CuCd2MgS4 (space group P3m1, no. 156) by PET-OMat-S (machine-learned potential) → formation energy -0.7 eV per atom
FeCo (space group R-3m, no. 166) by AM05 → net magnetic moment 2.0 μB per atom [observed: FeCo (Pm-3m): saturation moment per atom 2.5 μB (0 K)]
Ni2ThH2 (space group P6/mmm, no. 191) by MS2 → density of states within about 0.2 eV of the Fermi level 0.568 states/eV per atom
BiScO3 (space group R32, no. 155) by SevenNet-l3i5 (machine-learned potential) (remark: without LO-TO splitting) → highest zone-center phonon frequency 536 cm⁻¹
Ti2SnSr3O9 (space group P4/mmm, no. 123) by DFT (PBE) → mean electron effective mass 0.65 electron masses
AlAgSSe (space group Cc, no. 9) by DFT (PBE) → volume 23 Å³ per atom
CuY (space group Pnma, no. 62), on the lattice of YNi by DFT (PBEsol) → density of states within about 0.2 eV of the Fermi level 0.867 states/eV per atom
NiCoRuSi6 (space group P3m1, no. 156), +2% uniaxial strain along [1-100], other dimensions held by DFT (PBEsol) → density of states within about 0.2 eV of the Fermi level 0.356 states/eV per atom, energy relative to the unstrained cell 4.048 meV/atom, uniaxial stress, positive in tension 4.744 GPa
SnSi2GeO8 (space group P1, no. 1) by HSE06@PBE → calculated band gap 5.1 eV
FeTiLa2O6 (space group P4/mmm, no. 123) by DFT (PBE) → lattice constant a 5.592 Å, lattice constant c 3.911 Å, density 6.482 g/cm³, mean distance to the nearest neighbour 2.111 Å
Nb4CAs3 (space group Pmmm, no. 47) by SevenNet-0 (machine-learned potential) → lowest optical phonon at the zone centre (negative if imaginary) -261.6 cm⁻¹
orthorhombic tridymite (SiO2) (space group C222_1, no. 20), +1.2% biaxial strain in the (001) plane by DFT (PBE) → lattice constant a 5.109 Å, lattice constant b 9.030 Å, lattice constant c 8.390 Å, density 2.062 g/cm³, mean distance to the nearest neighbour 1.620 Å, shortest distance from Si to its first shell of neighbours 1.616 Å [observed: SiO2 (C2221): a = 5.034, b = 8.755, c = 8.212 Å (diffraction, on the paper's own axes); unstrained SiO2 (α-tridymite, C2221): density 2.26 g/cm³]